DFT results

1. Pt3Au [Pm-3m]: PBEsol cell volume per atom 15.6 Å^3/atom
2. ordered LiTa0.5Nb0.5O3 [R3]: PBE cell volume per atom 10.9 Å^3/atom
3. K4MnZnTe4 [I222]: PET-OMat-S (machine-learned potential) cell volume per atom 37.1 Å^3/atom
4. Al2NP [P3m1]: MACE-MPA-0 (machine-learned potential) cell volume per atom 15.2 Å^3/atom
5. YInScAlO6 [R3]: MACE-MPA-0 (machine-learned potential) cell volume per atom 11.9 Å^3/atom
6. ordered CdTe0.75S0.25 [Pm-3m]: PET-OMat-S (machine-learned potential) cell volume per atom 27.0 Å^3/atom
7. brookite (TiO2): Buckingham (force field) cell volume per atom 10.6 Å^3/atom [measured: volume = 10.72 Å³/atom (diffraction)]
8. ordered SrHf0.5Ti0.5O3 [Fm-3m]: PBEsol cell volume per atom 12.8 Å^3/atom
9. WMo6 [R-3]: PBEsol cell volume per atom 15.4 Å^3/atom
10. stibnite (Sb2S3): PBE+D3(BJ) cell volume per atom 23.4 Å^3/atom [measured: volume = 24.22 Å³/atom (128 K, diffraction)]
11. In3PAs2 [P3m1]: PET-OMat-S+D3(BJ) (machine-learned potential) cell volume per atom 27.6 Å^3/atom
12. TiNbAl4 [Amm2]: PBE cell volume per atom 16.4 Å^3/atom
13. CaMnSi [P4/nmm]: PBEsol cell volume per atom 19.1 Å^3/atom [measured: volume = 20.82 Å³/atom (diffraction)]
14. Na4IrO4 [I4/m]: PET-OMat-S (machine-learned potential) cell volume per atom 13.9 Å^3/atom
15. GeBi2Te4 [R-3m]: rev-vdW-DF2 cell volume per atom 32.4 Å^3/atom [measured: volume = 29.61 Å³/atom (diffraction)]
16. ordered SrBiO2Br0.5Cl0.5 [Amm2]: LDA cell volume per atom 19.6 Å^3/atom
17. Fe3Ni [Cmmm]: PBEsol cell volume per atom 11.0 Å^3/atom
18. HfGeO4 [Cmmm]: PBEsol cell volume per atom 11.0 Å^3/atom [measured: HfGeO4 (I41/a): volume = 10.34 Å³/atom (diffraction)]
19. D019 Ni3Sn: LDA cell volume per atom 12.1 Å^3/atom [measured: volume = 12.89 Å³/atom (diffraction)]
20. ordered Li2VMo0.5W0.5O4 [P-1]: r2SCAN cell volume per atom 8.6 Å^3/atom
21. Ba2Sr2MoRuO8 [Amm2]: r2SCAN cell volume per atom 14.6 Å^3/atom
22. Hf2TaNbB8 [Pmmm]: PBEsol cell volume per atom 9.4 Å^3/atom
23. α-Fe: LDA (remark: doubtful: the cell isn't fully relaxed) cell volume per atom 10.5 Å^3/atom [measured: volume = 11.73 Å³/atom (diffraction)]
24. NbMo [Cmmm]: PBEsol cell volume per atom 16.3 Å^3/atom
25. BaCdO2 [P4/mmm]: PBE cell volume per atom 18.4 Å^3/atom [measured: BaCdO2 (Pnma): volume = 16.86 Å³/atom (diffraction)]
26. Fe2Ni3 [C2/m]: MACE-MPA-0 (machine-learned potential) cell volume per atom 11.3 Å^3/atom
27. ordered In0.5Ga0.5S0.5Se0.5 [P63mc]: PBE+D3(BJ) cell volume per atom 25.3 Å^3/atom
28. WMo2 [Fmmm]: PBEsol cell volume per atom 15.4 Å^3/atom
29. AgTaO3 [R-3c]: LDA cell volume per atom 11.6 Å^3/atom [measured: AgTaO3 (R3c): volume = 12.10 Å³/atom (diffraction)]
30. Zn5CdS6 [P31m]: PET-OMat-S (machine-learned potential) cell volume per atom 21.1 Å^3/atom
31. chalcopyrite MgSiAs2 [I-42d]: PBEsol cell volume per atom 23.4 Å^3/atom
32. K4NaCl5 [R-3m]: PBE cell volume per atom 30.4 Å^3/atom